At the GGA-PBEsol level, Hf3TiS8 [Cmmm] shows a volume of 18.6 Å³ per atom.
According to MACE-MPA-0 (machine-learned potential), tetragonal LaScAl2O6 [I-42m] (1.5 GPa) has a volume of 10.4 Å³ per atom.
According to LDA, trigonal CuInI4 [P-3m1] ((0001) biaxial strain, ε = +2.4%) has a volume of 31.5 Å³ per atom.
According to GGA-PBE, MnNbAs2 [P-3m1] (remark: doubtful: it relaxed to a cell whose proportions differ from the given one's by over 8%) has a volume of 17.6 Å³ per atom.
According to r2SCAN+rVV10, orthorhombic silicon diselenide [Ibam] ((001) biaxial strain, ε = -0.75%) has a volume of 27.5 Å³ per atom. When unstrained SiSe2 (Ibam) is measured, the volume is 28.25 Å³/atom (diffraction).
At the PET-OMAD-S (machine-learned potential) level, cubic Na2O (sodium oxide) [Fm-3m] shows a volume of 14.2 Å³ per atom. Experimentally, Na2O (Fm-3m) has a volume of 14.25 Å³/atom (diffraction).
According to GGA-PBEsol, NbW2Mo2Si10 [Fmmm] (+1.6% biaxial strain in the (100) plane) has a volume of 13.9 Å³ per atom.
At the SevenNet-l3i5+D3(BJ) (machine-learned potential) level, WSSe [P-6m2] shows a volume of 18.5 Å³ per atom.
At the MACE-MPA-0 (machine-learned potential) level, rhombohedral Ca2HgGa2O6 [R-3m] shows a volume of 16.9 Å³ per atom.
At the PBE+D3(BJ) level, orthorhombic ordered WS1.5Te0.5 [Imm2] shows a volume of 19.3 Å³ per atom.
At the LDA level, rhombohedral ordered Ga0.5In1.5O3 [R3] shows a volume of 11.6 Å³ per atom.
According to GGA-PBE, cubic Cs2TlAuBr6 [Fm-3m] has a volume of 36.5 Å³ per atom.
At the PBE+D3(BJ) level, Sn3S4Se2 [P-3m1] (-1.5% biaxial strain in the (0001) plane) shows a volume of 23.0 Å³ per atom.
At the PET-OMat-S (machine-learned potential) level, orthorhombic YScBN3 [Imm2] shows a volume of 12.0 Å³ per atom.
At the PBE+D3(BJ) level, TaMoAs2I2 [Cm] (+1% uniaxial strain along [010]) shows a volume of 22.5 Å³ per atom.
According to PET-MAD-S 1.6 (machine-learned potential), Ti2Nb3Mo3 [Pmm2] (-1.2% biaxial strain in the (010) plane) has a volume of 16.7 Å³ per atom.
At the PET-OMat-S (machine-learned potential) level, β-manganese dioxide [P42/mnm] (remark: not the ground state) shows a volume of 9.8 Å³ per atom. When it is measured, the volume is 9.25 Å³/atom (diffraction).
According to GFN1-xTB (tight binding), monoclinic HfTi2V3N6 [C2/m] (+2% strain applied along the [001] axis) (remark: doubtful: it relaxed to a cell whose proportions differ from the given one's by over 8%) has a volume of 8.6 Å³ per atom.
At the MACE-MPA-0 (machine-learned potential) level, monoclinic MoVSn2S8 [C2/m] shows a volume of 21.9 Å³ per atom.
At the LDA level, monoclinic In2GaP3 [Cm] (ordered, space group Cm) shows a volume of 23.0 Å³ per atom.
According to MACE-MPA-0 (machine-learned potential), trigonal ordered AlP0.5As0.5 [P3m1] ((0001) biaxial strain, ε = +2%) has a volume of 22.7 Å³ per atom.
At the optB88-vdW level, CaC2-type lutetium dicarbide shows a volume of 12.7 Å³ per atom.
At the LDA level, trigonal Ge3Br2I4 [P-3m1] ((0001) biaxial strain, ε = -2%) shows a volume of 30.5 Å³ per atom.
At the LDA level, cubic ScN (scandium nitride) [Fm-3m] shows a volume of 10.9 Å³ per atom. In the lab, ScN (Fm-3m) shows a volume of 11.46 Å³/atom (diffraction).